Calculations on Sb2Te3 (space group R-3m, rhombohedral) (+2% (0001) biaxial strain, out-of-plane dimension fixed) with PET-OMat-S+D3(BJ) (machine-learned potential) (remark: without LO-TO splitting) yield a highest zone-center phonon of 158 cm⁻¹. Experiment gives unstrained Sb2Te3 (rhombohedral, R-3m) a highest zone-centre phonon of 165 cm⁻¹ (Raman spectroscopy). Calculations on the lead germanide PbGe3 (space group C2/m, monoclinic) with GGA-PBE (remark: without LO-TO splitting) yield a highest zone-center phonon of 246 cm⁻¹. With r2SCAN meta-GGA, we obtain for NbWCN (space group Pmm2) (-4.5% biaxial strain in the (010) plane) (remark: without LO-TO splitting) a highest zone-center phonon of 734 cm⁻¹. Calculations on MnFeCo6 intermetallic (space group P4/mmm, tetragonal) with MACE-MPA-0 (machine-learned potential) (remark: without LO-TO splitting) yield a highest zone-center phonon of 217 cm⁻¹. Calculations on BrF6Na (space group R-3, rhombohedral) with GGA-PBEsol (remark: without LO-TO splitting) yield a highest zone-center phonon of 559 cm⁻¹. With MACE-MPA-0 (machine-learned potential), we obtain for Pb2Se2SnTe (space group Immm, orthorhombic) (remark: without LO-TO splitting) a highest zone-center phonon of 121 cm⁻¹. Calculations on In5PAs2Sb2 (space group R3m) with PET-OMat-S (machine-learned potential) (remark: without LO-TO splitting) yield a highest zone-center phonon of 284 cm⁻¹. Calculations on ScGaAl2N4 (space group P4mm) (-3% uniaxial strain along [100], other dimensions held) with GGA-PBE (remark: without LO-TO splitting) yield a highest zone-center phonon of 740 cm⁻¹.